DFT results

formula; symmetry; system; theory; remark; result; experimental value
Ti5CN4; I4/mmm, #139; neutral C-site vacancy (VC), pure-element reservoirs, 50-atom supercell; HSE06; doubtful: it includes the strain energy of another functional's geometry; formation energy 0.99 eV; -
Cd2HgZn2Se5; R3m; (11-20) surface, 4.2 Å film; LDA; -; calculated E_gap 1.87 eV; -
Ti6Cr2C3N5; P1, #1; neutral C-site vacancy (VC) (site 2 of 3), cell size N_atoms = 32; r²SCAN; -; "average DOS within approximately ±0.4 eV of the Fermi level 0.315 states/eV per atom; degree of spin polarisation around E_F -8.04 %; total spin magnetic moment of the cell 8.773 Bohr magnetons; maximum spin magnetic moment on a single atom 2.366 Bohr magnetons"; -
stannite CuZn2InS4; I-42m; (100) surface, 8.1 Å film; HLE16; -; EA 4.37 eV; -
Ca3Pd2As4; C2/m; neutral Ca-on-Pd antisite, 36-atom cell; r²SCAN; -; "average outward relaxation of the first-neighbor shell around the defect -0.020 angstrom; maximum change in position of a host atom 1.252 angstrom"; -
hexagonal GaTe; P63/mmc; Nb substituting for Ga, 1 in 16; r²SCAN+D3(BJ); doubtful: a missing or small moment may come from starting with too little spin, or none; "calculated largest gap near E_F 0.286 eV; calculated electronic gap between occupied and empty levels 0.000 eV"; GaTe (P63/mmc): smallest direct gap = 1.45 eV (film, optical transmission)
Ta4Mo3Ir; Pmmm, #47; neutral Ta-site vacancy (VTa) (next to 2 Ir and 6 Mo), pure-element reservoirs, 32-atom supercell; HSE06; doubtful: it includes the strain energy of another functional's geometry; formation energy 5.19 eV; -
CdHgZnS3(100) slab; P21, #4; slab thickness = 6.0 Å; BEEF-vdW; doubtful: it includes the strain energy of another functional's geometry; surface formation energy 0.34 J/m²; -
Hf2ZrSeTe5; P3m1, #156; Nb at the Hf position (NbHf) (next to 6 Te), substituted fraction x = 1/8; rVV10; -; substitution energy E_sub 1.37 eV; -
Ca3Nb3Ir6Al2Zn; F222, #22; -; MACE-MPA-0 (machine-learned potential); -; B_0 105 GPa; -
Hf3MnN(110) slab; Cmcm, #63; slab thickness = 9.3 Å; PBEsol; -; "average DOS within approximately ±0.2 eV of the Fermi level 0.825 states/eV per atom; degree of spin polarisation around E_F -6.23 %; maximum spin magnetic moment on a single atom 2.882 Bohr magnetons"; -
4Ha-NbSe2; -; Sn at the Nb position (SnNb) (site 1 of 3), substituted fraction x = 1/16; HSE06+D3(BJ); doubtful: the cells may differ in a second way, such as a distortion that only some of them made, so their differences needn't come from the stated change; average DOS within approximately ±0.4 eV of the Fermi level 0.448 states/eV per atom; -
4Hb-TaS2; -; vanadium at the Ta position (site 1 of 2), substituted fraction x = 1/12; PBEsol+DMFT; -; "largest long-lived d-shell local moment in the paramagnetic state 1.945 Bohr magnetons; maximum equal-time d-shell moment 2.439 Bohr magnetons"; -
Ta2MoCo9; P-3m1, #164; -; MACE-MPA-0 (machine-learned potential); without LO-TO splitting; top zone-centre optical mode 254 cm⁻¹; -
Sr2MgGa2As4; C2/m; -; PBEsol; -; average volume per atom 23.4 Å3/atom; -
Zr3Ag5; P4/mmm, #123; -; r²SCAN; -; formation energy from the elements -0.03 eV/atom; -
Cu4AlGa3O8; C2/m; -; PBEsol; -; formation energy from the elements -1.59 eV/atom; -
CdCN2(11-20) slab; R-3m, #166; slab thickness = 5.3 Å; sX-LDA; doubtful: it includes the strain energy of another functional's geometry; surface formation energy 0.68 J/m²; -
Mn3Co4Pt; P-4m2; Ir substituting for Co (site 2 of 3), 1 in 16; r²SCAN; doubtful: the cells may be in different spin or electronic states, so their differences needn't come from the stated change; substitution energy E_sub -0.41 eV; -
In2Ga6P7As; R3m; Cd substituting for Ga (site 6 of 6), 1 in 18; HSE06; -; substitution energy E_sub 1.74 eV; -
MgHg2S3(100) slab; Cmc21, #36; slab thickness = 12.3 Å; HSE06; -; "average nearest-neighbor distance 2.460 angstrom; extent of the slab's atomic coordinates along the surface normal 10.38 angstrom; separation of the closest pair of atoms 2.426 angstrom"; -
Y2Pd2In; P4/mbm; Ni substituting for Pd, 1 in 12; optPBE-vdW; -; substitution energy E_sub 0.90 eV; -
Ta2NbSiC4(11-20) slab; P3m1, #156; slab thickness = 4.9 Å; r²SCAN; -; work function φ 4.14 eV; -
MnRuNiGa(110) slab; F-43m, #216; slab thickness = 4.1 Å; PBEsol; -; "average DOS within approximately ±0.2 eV of the Fermi level 0.960 states/eV per atom; maximum spin magnetic moment on a single atom 3.142 Bohr magnetons"; -